We ran GGA-PBEsol on Ta$_{2}$NbCN$_{2}$ (space group Amm2) and found that its heat of formation is -1.0 eV per atom.
We ran PBE+D3 on GaAl$_{3}$N$_{4}$ (space group I$\bar{4}$2m) and found that its calculated smallest valence-to-conduction band gap at the same k-point is 3.469 eV. Experimentally, Al0.75Ga0.25N (alloy, wurtzite, P63mc) has a band gap of 5.25 eV (film, 300 K, deep-UV photoluminescence).
We ran PET-OMAD-S (machine-learned potential) on HfTi$_{3}$B$_{8}$ (space group P6/mmm) and found that its stiffness matrix element C44 is 229.3 GPa, its highest Γ-point phonon frequency of the simulation cell is 889.3 cm-1, its ΔE$_{mix}$ vs. P6/mmm TiB$_{2}$ and P6/mmm HfB$_{2}$ is 18.13 meV atom⁻¹, its ν$_{H}$ is 0.114, its longitudinal acoustic velocity (polycrystalline average) is 9.097 km s⁻¹ and its transverse acoustic velocity v$_{T}$ in polycrystalline form is 6.003 km s⁻¹.
When rock-salt lanthanum monoselenide (space group Fm$\bar{3}$m) is calculated with r²SCAN, the V/N is 28 A^3/atom. In the lab, it shows a volume of 27.60 Å³/atom (diffraction).
When rock-salt hafnium nitride (3 GPa) is calculated with GGA-PBE, the V/N is 12 A^3/atom. Experiment gives HfN (Fm-3m) at ambient pressure a volume of 11.53 Å³/atom (diffraction).
When TaWMoC$_{2}$ (space group R3m) is calculated with r²SCAN, the heat of formation is -0.1 eV per atom.
When aluminum (Al) (space group Fm$\bar{3}$m) (-0.5% (110) biaxial strain) is calculated with r²SCAN (remark: doubtful: the k-mesh, or the interpolation on it, may be too coarse), the V/N is 16 A^3/atom. Measurements on unstrained Al (Fm-3m) find a volume of 16.60 Å³/atom (diffraction).
When dicalcium nitride (Ca$_{2}$N) (space group R$\bar{3}$m) is calculated with PET-OMAD-S (machine-learned potential) (remark: without LO-TO splitting), the highest optical phonon frequency at Γ is 405 cm-1.
When L12 Pt$_{3}$In (space group Pm$\bar{3}$m) is calculated with GGA-PBE, the stiffness matrix element C44 is 80.84 GPa, the ν$_{H}$ is 0.355, the longitudinal acoustic velocity (polycrystalline average) is 3.986 km s⁻¹, the transverse acoustic velocity v$_{T}$ in polycrystalline form is 1.892 km s⁻¹ and the elastic Debye temperature θ$_{D}$ is 248.6 K. In the lab, it shows a Debye temperature of 272 K (Cu3Au type, calorimetric, extrapolated to 0 K).
When Mg$_{4}$Ni$_{3}$AgSb$_{4}$ (space group P$\bar{4}$3m) is calculated with PET-OMAD-S (machine-learned potential), the transverse acoustic velocity v$_{T}$ in polycrystalline form is 2.529 km s⁻¹ and the elastic Debye temperature θ$_{D}$ is 313.8 K.
We ran GGA-PBE on Cu$_{2}$Ge (space group P4/nmm) and found that its mean density of states in a window of roughly ±0.2 eV centred on E$_{F}$ is 0.370 states/eV per atom.
We ran GGA-PBE on zinc-blende GaAs (space group F-43m) (at 6 GPa) and found that its directionally averaged hole effective mass (harmonic mean) is 0.100 mₑ. In the lab, GaAs (zincblende, F-43m) at ambient pressure shows a hole mass of 0.45 m_e.
We ran GGA-PBE on cubic zinc selenide and found that its CBM effective mass is 0.09 mₑ. In experiments on ZnSe (F-43m), the electron mass is 0.16 m_e (zone-centre band edge, estimated for 0 K).
When MgZnO$_{2}$ (space group P$\bar{6}$m2) (+1% (0001) biaxial strain) is calculated with GGA-PBEsol, the ε$_{zz}$ (z normal to the (0001) plane) is -0.878 %.
When ruthenium aluminide (RuAl) (space group Pm$\bar{3}$m) (lattice parameters set to CoAl values) is calculated with r²SCAN, the mean density of states in a window of roughly ±0.2 eV centred on E$_{F}$ is 0.600 states/eV per atom and the avg. Fermi velocity v$_{F}$ is 6.994 10⁵ m/s.
When Hf$_{2}$ZrC$_{3}$ (space group P$\bar{3}$m1) is calculated with r²SCAN, the V/N is 13 A^3/atom.